r2SCAN+rVV10 run on CdP2H6I2 (space group C2/m) finished: calculated minimum direct band gap = 3.00 eV
HSE06 hybrid DFT run on Cd2GeO4 (space group Pna21) finished: calculated minimum direct band gap = 2.54 eV
HSE06 hybrid DFT run on TaCuS3 (space group Pnma) finished: calculated minimum direct band gap = 1.18 eV; vs expt.: band gap 1.24 eV (photoluminescence)
HSE06 hybrid DFT run on ThSnI6 (space group P-31c) finished: calculated minimum direct band gap = 2.64 eV
r2SCAN+rVV10 run on beta-SrBr2 (space group Fm-3m) finished: calculated minimum direct band gap = 4.88 eV
HSE06 hybrid DFT run on AgYS2 (space group Pnma) finished: calculated minimum direct band gap = 3.18 eV
HSE06 hybrid DFT run on TlAsF8 (space group P1) finished: calculated minimum direct band gap = 3.96 eV
HSE06 hybrid DFT run on CuNaO2 (space group C2/m) finished: calculated minimum direct band gap = 2.84 eV
HSE06 hybrid DFT run on SnBaK2Te4 (space group I-42m) finished: calculated minimum direct band gap = 1.56 eV
HSE06 hybrid DFT run on BaHF (space group Pnma) finished: calculated minimum direct band gap = 5.18 eV
HSE06 hybrid DFT run on TlBiO2(NO3)2 (space group I212121) finished: calculated minimum direct band gap = 2.75 eV
HSE06 hybrid DFT run on MgSnI4 (space group P-3m1) finished: calculated minimum direct band gap = 2.62 eV
HSE06 hybrid DFT run on RaSeS (space group P4/mmm) finished: calculated minimum direct band gap = 2.36 eV
BEEF-vdW run on ScRbO2 (space group R-3m) finished: calculated minimum direct band gap = 3.82 eV
HSE06 hybrid DFT run on CeP2O7 (space group Pa-3) finished: calculated minimum direct band gap = 3.43 eV
r2SCAN meta-GGA run on Cs3NaW2O8 (space group P-4) finished: calculated minimum direct band gap = 4.95 eV